DFT results

Crystal; Space group; Functional; Volume [Å³/atom]; measured
Gd5Si3; P6_3/mcm, No. 193; LAK; 26; volume = 25.19 Å³/atom (diffraction)
Cs2AgBiCl6 double perovskite; Fm-3m; vdW-DF2; 34; volume = 31.43 Å³/atom (293 K, diffraction)
NaI; Fm-3m, No. 225; r²SCANh; 34; volume = 33.90 Å³/atom (diffraction)
orthorhombic ZnAs; -; HSE06+D3; 19; volume = 19.49 Å³/atom (300 K, diffraction)
alpha-TeO2; P4_12_12, No. 92; LAK; 16; volume = 14.66 Å³/atom (diffraction)
quartz-type GaAsO4; -; DFT (r2SCAN); 14; volume = 13.63 Å³/atom (293 K, diffraction)
rutile GeO2; P4_2/mnm, No. 136; DFT (r2SCAN); 9; volume = 9.20 Å³/atom (diffraction)
orthorhombic CsPbBr3; -; DFT (r2SCAN); 41; volume = 39.66 Å³/atom (293 K, diffraction)
Os; P6_3/mmc, No. 194; PBEsol, at 300 K with vibrations, on the crystal relaxed again in that; 14; volume = 13.99 Å³/atom (diffraction)
Cs2ZnGe3Se8; P2_12_12_1, No. 19; PBE0; 33; volume = 30.14 Å³/atom (293 K, diffraction)
zero-dimensional perovskite Cs4PbBr6; R-3c; DFT (PBEsol); 42; volume = 42.74 Å³/atom (293 K, diffraction)
orthorhombic α-CuSCN; -; DFT (PBE); 17; volume = 16.53 Å³/atom (diffraction)
spodumene (LiAlSi2O6); -; vdW-DF2; 10; volume = 9.71 Å³/atom (54 K, diffraction)
Cs2HgSn3S8; P2_12_12_1, No. 19; DFT (LDA); 28; volume = 30.25 Å³/atom (293 K, diffraction)
tetragonal spinel ZnMn2O4; -; BLYP; 11; volume = 10.80 Å³/atom (diffraction)
NaH; Fm-3m; r²SCANh; 14; volume = 14.53 Å³/atom (diffraction)
orthorhombic BeSiN2; Pna2_1, No. 33; B3LYP; 8; volume = 8.36 Å³/atom (diffraction)
inverse spinel MgFe2O4; Imma, No. 74; revTPSS; 11; MgFe2O4 (P4122): volume = 9.98 Å³/atom (diffraction)
SrCu2O2; I41/amd; revTPSS; 14; -
KF; Fm-3m, No. 225; DFT (LDA); 17; volume = 19.11 Å³/atom (diffraction)
L12 LuPt3; Pm-3m, No. 221; DFT (PBE); 17; volume = 16.33 Å³/atom (diffraction)
spinel CdIn2O4; Fd-3m, No. 227; HSE06+D3; 14; volume = 13.75 Å³/atom (diffraction)
Gd2CuO4; I4/mmm, No. 139; revPBE; 13; volume = 12.85 Å³/atom (diffraction)
Cr2N; P-31m; revPBE+D3; 9; volume = 9.97 Å³/atom (diffraction)
diamond cubic Si; Fd-3m; OFR2; 20; volume = 20.02 Å³/atom (diffraction)
CaCuP2O7; P2_1/c, No. 14; r²SCAN+rVV10; 12; volume = 11.77 Å³/atom (diffraction)
ilmenite (FeTiO3); -; vdW-DF2; 11; volume = 10.53 Å³/atom (diffraction)
pyrite-type SiAs2; Pa-3, No. 205; vdW-DF3-opt2; 19; volume = 18.21 Å³/atom (diffraction)
LiNbO3-type LiTaO3; -; revPBE; 11; volume = 10.56 Å³/atom (diffraction)
NaCl-type KH; -; vdW-DF3-opt2; 22; volume = 23.15 Å³/atom (diffraction)
C15 TaV2; -; vdW-DF-cx; 15; volume = 15.29 Å³/atom (diffraction)
HgCr2S4; Fd-3m, No. 227; LAK; 20; -